Compound	Symmetry	Functional	Result	observed
RbNiCl3	P63/mmc	r²SCAN+U shifted to the HSE06 gap	refractive index at 589 nm (E ⊥ c) 1.75; index of refraction along c at a wavelength of 589 nm 1.79	refractive index = 1.693 (at 589 nm, in the basal plane, grain immersion in white light), refractive index = 1.796 (at 589 nm, along c, grain immersion in white light)
lithium copper pyrophosphate	C2/c, #15	r²SCAN shifted to the HSE06 gap	b-axis refractive index at 589 nm 1.57; index of refraction at 589 nm for light polarized 14° from the c-axis 1.58; refractive index n at 11° from [100] (λ = 589 nm) 1.59	-
niocalite Ca7FNbO17Si4	-	r²SCAN shifted to the HSE06 gap	b-axis refractive index at 589 nm 1.72; principal refractive index at 589 nm (axis nearly normal to the ab plane) 1.73; refractive index n at 3° from [100] (λ = 589 nm) 1.74	-
BiKLaNaO5	P4/nmm, #129	r²SCAN shifted to the HSE06 gap	refractive index at 589 nm (E ⊥ c) 1.99; index of refraction along c at a wavelength of 589 nm 1.97	-
BeHgS2	P-4m2, #115	r²SCAN shifted to the HSE06 gap	refractive index at 589 nm (E ⊥ c) 2.82; index of refraction along c at a wavelength of 589 nm 2.84	-
RbS2Tl	I4/mcm, #140	r²SCAN+rVV10 shifted to the HSE06 gap	refractive index at 589 nm (E ⊥ c) 2.52; index of refraction along c at a wavelength of 589 nm 2.79	-
FrHO7S2	P-1, #2	r²SCAN shifted to the HSE06 gap	refractive index n at 35° from [100] (λ = 589 nm) 1.54; index of refraction at 589 nm for light polarized almost perpendicular to the ac-plane 1.55; index of refraction at 589 nm for light polarized 22° from the c-axis 1.58	-
BaCu2S3SeSn	P1, #1	r²SCAN+rVV10 shifted to the HSE06 gap	n (λ = 589 nm, E at 31° to b) 2.54; refractive index n at 25° from [100] (λ = 589 nm) 3.05; index of refraction at 589 nm for light polarized 11° from the c-axis 3.21	-
KHgAuSe2	P2/c	r²SCAN+rVV10 shifted to the HSE06 gap	refractive index n at 27° from [100] (λ = 589 nm) 2.69; b-axis refractive index at 589 nm 2.69; index of refraction at 589 nm for light polarized 43° from the c-axis 3.00	-
C5H6F6O2	P1, #1	r²SCAN+rVV10 shifted to the HSE06 gap	n (λ = 589 nm, E at 42° to b) 1.46; index of refraction at 589 nm for light polarized 47° from the c-axis 1.48; refractive index along the a axis at 589 nm 1.50	-
MgCr3O9	Cc	r²SCAN+U shifted to the HSE06 gap	index of refraction at 589 nm for light polarized 62° from the c-axis 2.22; b-axis refractive index at 589 nm 2.42; refractive index n at 25° from [100] (λ = 589 nm) 2.50	-
Ba4HfO12Ti3	I4mm, #107	r²SCAN shifted to the HSE06 gap	refractive index at 589 nm (E ⊥ c) 2.27; index of refraction along c at a wavelength of 589 nm 2.23	-
AgBr2Cs	Cmcm, #63	r²SCAN+rVV10 shifted to the HSE06 gap	refractive index along the a axis at 589 nm 1.90; b-axis refractive index at 589 nm 1.92; index of refraction along c at a wavelength of 589 nm 1.92	-
Bi2Br9Cs2Rb	P321, #150	r²SCAN+rVV10 shifted to the HSE06 gap	refractive index at 589 nm (E ⊥ c) 2.17; index of refraction along c at a wavelength of 589 nm 2.18	-
PdRbS4V	I4/mcm, #140	r²SCAN+rVV10 shifted to the HSE06 gap	refractive index at 589 nm (E ⊥ c) 2.29; index of refraction along c at a wavelength of 589 nm 3.08	-
Zn2NCl	I-42d	r²SCAN shifted to the HSE06 gap	refractive index at 589 nm (E ⊥ c) 2.16; index of refraction along c at a wavelength of 589 nm 2.10	-
potassium aluminium molybdate	P-3m1, #164	r²SCAN shifted to the HSE06 gap	refractive index at 589 nm (E ⊥ c) 1.88; index of refraction along c at a wavelength of 589 nm 1.92	-
K2LaP2S7	P21/c, #14	r²SCAN+rVV10 shifted to the HSE06 gap	index of refraction at 589 nm for light polarized 35° from the c-axis 2.18; b-axis refractive index at 589 nm 2.24; refractive index n at 52° from [100] (λ = 589 nm) 2.30	-
AgBr6KTe	P312, #149	r²SCAN+rVV10 shifted to the HSE06 gap	refractive index at 589 nm (E ⊥ c) 2.34; index of refraction along c at a wavelength of 589 nm 2.24	-
Ba3Bi2N2Sr3	P63/mmc, #194	r²SCAN shifted to the HSE06 gap with spin–orbit coupling	refractive index at 589 nm (E ⊥ c) 3.40; index of refraction along c at a wavelength of 589 nm 3.39	-
Nb2O12Y5	C2/m, #12	r²SCAN shifted to the HSE06 gap	b-axis refractive index at 589 nm 0.49; index of refraction along c at a wavelength of 589 nm 1.71; refractive index at 589 nm normal to the bc plane 2.14	-
Na2S2Zn	P21/c, #14	r²SCAN shifted to the HSE06 gap	index of refraction at 589 nm for light polarized 27° from the c-axis 2.09; b-axis refractive index at 589 nm 2.13; refractive index n at 30° from [100] (λ = 589 nm) 2.15	-
Bi4MnS7	C2/m	r²SCAN+rVV10 shifted to the HSE06 gap	index of refraction at 589 nm for light polarized 33° from the c-axis 3.73; refractive index n at 18° from [100] (λ = 589 nm) 4.18; b-axis refractive index at 589 nm 4.33	-
Cl5GaPu	C2/c, #15	r²SCAN+rVV10 shifted to the HSE06 gap	refractive index at 589 nm normal to the bc plane 0.74; b-axis refractive index at 589 nm 2.09; index of refraction along c at a wavelength of 589 nm 2.21	-
BiLaLi2Se4	P2/m, #10	r²SCAN+rVV10 shifted to the HSE06 gap	refractive index along the a axis at 589 nm 3.21; index of refraction at 589 nm for light polarized perpendicular to the ab-plane 3.27; b-axis refractive index at 589 nm 3.37	-
CsRb3Ag2As2	Pm	r²SCAN+rVV10 shifted to the HSE06 gap	index of refraction at 589 nm for light polarized 35° from the c-axis 2.68; refractive index n at 51° from [100] (λ = 589 nm) 3.34; b-axis refractive index at 589 nm 3.54	-
RaB2H6	R3m	r²SCAN+rVV10 shifted to the HSE06 gap	refractive index at 589 nm (E ⊥ c) 1.82; index of refraction along c at a wavelength of 589 nm 1.79	-
Br8Co2LiRb	P-1, #2	r²SCAN+U+rVV10 shifted to the HSE06 gap	n (λ = 589 nm, E at 41° to b) 2.42; index of refraction at 589 nm for light polarized 52° from the c-axis 2.74; refractive index n at 57° from [100] (λ = 589 nm) 2.93	-
SrLaBi2S6	P21/c	r²SCAN+rVV10 shifted to the HSE06 gap	b-axis refractive index at 589 nm 3.16; index of refraction at 589 nm for light polarized 24° from the c-axis 3.42; refractive index n at 27° from [100] (λ = 589 nm) 3.75	-
Cl5Cs2FRe	I4mm, #107	r²SCAN+rVV10 shifted to the HSE06 gap	refractive index at 589 nm (E ⊥ c) 1.84; index of refraction along c at a wavelength of 589 nm 1.76	-
Cs3RbAu2Bi2	Pm	r²SCAN+rVV10 shifted to the HSE06 gap	refractive index n at 25° from [100] (λ = 589 nm) 2.78; b-axis refractive index at 589 nm 4.30; index of refraction at 589 nm for light polarized 46° from the c-axis 4.45	-
NiO22Sr2V11	Pm, #6	r²SCAN+U shifted to the HSE06 gap	refractive index n at 7° from [100] (λ = 589 nm) 2.52; b-axis refractive index at 589 nm 2.69; principal refractive index at 589 nm (axis nearly normal to the ab plane) 3.25	-